Simulation summary

- antifluorite Li2Te (Fm-3m, cubic), +2.4% [111] uniaxial strain: DFT-PBE mean electron effective mass 0.36 electron masses
- anatase-type SnO2: DFT-PBEsol transverse speed of sound in a polycrystal 2.880 km/s, elastic Debye temperature 402.5 K [expt.: SnO2 (rutile, P42/mnm): transverse speed of sound = 3.75 km/s (polycrystal), Debye temperature = 563 K]
- MgO (Fm-3m, cubic), +1.6% [001] uniaxial strain: LAK mean electron effective mass 0.37 electron masses
- rock-salt AgCl (Fm-3m, cubic), at 4 GPa: GFN1-xTB (tight binding) theoretical smallest direct gap 3.243 eV [expt.: AgCl (Fm-3m) at ambient pressure: smallest direct gap = 5.15 eV (single crystal, direct transition at zone centre)]
- CsCl-type InRh (Pm-3m, cubic): DFT-PBEsol volume 16.2 Å³ per atom [expt.: volume = 16.32 Å³/atom (diffraction)]
- ordered Hf0.5Ti0.5O2 (I41/amd, tetragonal), lattice fixed to that of HfSiO4: DFT-HSE06 theoretical smallest direct gap 5.771 eV
- antifluorite Li2S (Fm-3m): vdW-DF2 volume 16.4 Å³ per atom [expt.: volume = 15.62 Å³/atom (diffraction)]
- HfRu (Pm-3m), on the lattice of TiRu: PBEsol+SOC density of states within about 0.2 eV of the Fermi level 0.231 states/eV per atom, mean Fermi velocity 8.633 10⁵ m/s
- CsBr2F (P4/mmm, tetragonal), +3% (001) biaxial strain, out-of-plane dimension fixed: DFT-r2SCAN energy relative to the unstrained cell 5.105 meV/atom, mean in-plane stress, positive in tension 0.856 GPa
- GaBP2 (P3m1, trigonal), at 3 GPa: PET-MAD-S 1.6 (machine-learned potential) volume 15.3 Å³ per atom
- YScP2O8 (I-4m2): PET-OMAD-S (machine-learned potential) volume 11.2 Å³ per atom
- B2 AuY (Pm-3m, cubic): PET-OMAD-S (machine-learned potential) shear modulus (Hill average) 34.43 GPa, Young's modulus (Hill average) 91.51 GPa, highest zone-centre vibration of the computed cell 142.5 cm⁻¹, Poisson's ratio (Hill average) 0.329, longitudinal speed of sound in a polycrystal 3.563 km/s, transverse speed of sound in a polycrystal 1.799 km/s